{"formula": "TaVN2", "sg": "P-6m2", "xc": "DFT (r2SCAN)", "average DOS within approximately ±0.2 eV of the Fermi level [states/eV per atom]": 0.061}
{"formula": "AlGaLi2O4", "sg": "C2/m", "case": "+2% biaxial strain parallel to (001)", "xc": "HSE06@PBE", "computed energy gap [eV]": 6.14}
{"formula": "Al5CuMoTa", "sg": "P4/mmm", "case": "-3% biaxial strain parallel to (001), zero out-of-plane strain", "xc": "optB88-vdW", "computed energy gap [eV]": 0.00}
{"formula": "GeTe (germanium telluride)", "case": "freestanding sheet", "xc": "DFT-PBE", "remark": "doubtful", "me* [mₑ]": 0.11}
{"formula": "Gd2O3", "sg": "P-4m2", "xc": "DFT-PBEsol", "volume [Å^3/atom]": 15.9, "experiment": "Gd2O3 (Ia-3): volume = 15.80 Å³/atom (293 K, diffraction)"}
{"formula": "ZrHfYLiO6", "sg": "I-4", "xc": "DFT (r2SCAN)", "computed energy gap [eV]": 4.45}
{"formula": "antifluorite magnesium stannide", "sg": "Fm-3m", "case": "2 GPa", "xc": "DFT-PBEsol", "wavenumber of the lowest-lying optical phonon at the Brillouin zone centre (negative if imaginary) [1/cm]": 205.4}
{"formula": "ordered Ta0.5Nb0.5P", "sg": "R-3m", "xc": "DFT-PBE", "mass per unit volume [g/cc]": 8.569, "mean nearest-neighbour (NN) spacing [Å]": 2.530, "lattice parameter a [Å]": 3.580, "lattice parameter c [Å]": 17.59, "average P-site bond length (6 nearest neighbors) [Å]": 2.534}
{"formula": "Zr3NbO8", "sg": "P-4m2", "case": "4.5 GPa", "xc": "DFT-PBEsol", "lattice parameter a [Å]": 3.553, "lattice parameter c [Å]": 10.13, "mass per unit volume [g/cc]": 6.426, "mean nearest-neighbour (NN) spacing [Å]": 2.067, "smallest first-neighbour distance of oxygen [Å]": 2.043, "largest O–ligand distance in the first coordination shell [Å]": 2.565}
{"formula": "Al2ScYO6", "sg": "P-3m1", "case": "+2.4% biaxial strain parallel to (10-10)", "xc": "GW (G₀W₀@PBE)", "computed minimum direct energy gap [eV]": 5.966}
{"formula": "RbSbF6", "sg": "R-3", "xc": "DFT (LDA)", "me* [mₑ]": 0.82}
{"formula": "SnWMn", "sg": "P6_3/mmc", "case": "with the lattice vectors of MnFeSn", "xc": "DFT-PBEsol", "average DOS within approximately ±0.2 eV of the Fermi level [states/eV per atom]": 0.602, "spin polarization P close to the Fermi level [%]": -0.65, "maximum spin magnetic moment on a single atom [μ_B]": 2.081}